GeSc2Se2Te2 (R3m) by r2SCAN+SOC -> electronic density of states near the Fermi level (within about 0.4 eV) 0.201 states/eV per atom
Nb2Mo2SSe7 (#156) by optB88-vdW -> electronic density of states near the Fermi level (within about 0.4 eV) 0.392 states/eV per atom
monoclinic disilver carbonate, (001) slab, t_film = 9.8 Å by GGA-PBEsol -> surface energy 0.35 J/m^2
B1 cadmium monoxide, (001) slab, t_film = 14.1 Å by r²SCAN -> average nearest-neighbor distance 2.347 Å, slab thickness d between the centres of the outermost atoms 11.76 Å, shortest interatomic distance 2.338 Å
Al2InN3 (#36), neutral missing N atom (v_N) (3-fold site), supercell size: 48 atoms by r2SCAN+D3(BJ) (remark: doubtful: the moment doesn't fit the electron count, so bands are partly filled on this k-mesh) -> net spin magnetic moment per cell 0.555 μB, largest atomic spin magnetic moment 0.031 μB
elemental iron (#225), (001) slab, t_film = 18.7 Å by GGA-PBEsol (remark: doubtful) -> average nearest-neighbor distance 2.365 Å, slab thickness d between the centres of the outermost atoms 16.87 Å, shortest interatomic distance 2.326 Å
ordered Zn0.5Cd0.5O (#123), (110) slab, t_film = 9.0 Å by LDA+U -> electronic density of states near the Fermi level (within about 0.2 eV) 0.073 states/eV per atom
lanthanum yttriate (#12), (001) slab, t_film = 11.4 Å by LDA -> average nearest-neighbor distance 2.246 Å, slab thickness d between the centres of the outermost atoms 10.31 Å, shortest interatomic distance 2.206 Å
wurtzite InN (P63mc), (10-10) surface, 15.5 Å film by GGA-PBE -> average nearest-neighbor distance 2.145 Å, slab thickness d between the centres of the outermost atoms 13.47 Å, shortest interatomic distance 2.062 Å
PbGe3 (#115), neutral missing Ge atom (v_Ge) (next to 4 Ge), supercell size: 32 atoms by r²SCAN -> electronic density of states near the Fermi level (within about 0.4 eV) 0.331 states/eV per atom
Hg2ZnSeTe2 (#44), (100) slab, t_film = 4.4 Å by HSEsol -> electron affinity 3.60 eV
RbK5F6 (#12) by GGA-PBEsol -> computed bandgap 6.04 eV
AlBN2, ultrathin sheet by GGA-PBEsol -> average nearest-neighbor distance 1.535 Å, vertical height h between the lowest and highest atoms 0.000 Å, average bond length from B to its 3 closest atoms 1.507 Å, average bond length from Al to its 3 closest atoms 1.759 Å
monoclinic bismuth antimonate by GGA-PBE -> a 12.16 Å, lattice parameter b 4.971 Å, unit-cell edge length c 5.645 Å; vs lab value: b = 4.878 Å (single crystal, single-crystal XRD, on the paper's own axes)
TiSnS4 (#10), ultrathin sheet, N = 4 layers by PBE+D3(BJ) -> computed bandgap 0.00 eV
NiFe (#166) by GGA-PBEsol -> E_f 0.01 eV atom⁻¹